DFT results

| Crystal | Space group | System | Method | Average volume per atom [Å³ per atom] | lab value |
|---|---|---|---|---|---|
| CaLiBi | P4/nmm | - | WC | 26.1 | - |
| scandium gallium aluminum arsenide (Sc₃Ga₂Al₃As₈) | Cmm2 | - | DFT (PBEsol) | 24.7 | - |
| copper thallium aluminum selenide (Cu₂TlAlSe₄) | Ama2 | - | MACE-MPA-0 (machine-learned potential) | 24.4 | - |
| MoO2 | Fm-3m | - | r2SCAN meta-GGA | 10.0 | MoO2 (P21/c): volume 10.96 Å³/atom (diffraction) |
| Pd5Cu4 | I4/mmm | +2% biaxial strain in the (100) plane | EAM (force field) | 13.9 | - |
| AuSO4 | I-4 | - | DFT (PBEsol) | 13.5 | AuSO4 (Pbca): volume 14.71 Å³/atom (diffraction) |
| intermetallic CdAuSn | F-43m | - | r2SCAN meta-GGA | 23.5 | - |
| magnesium cadmium tin oxide (Mg₂CdSn₃O₆) | Cm | - | DFT (PBEsol) | 17.4 | - |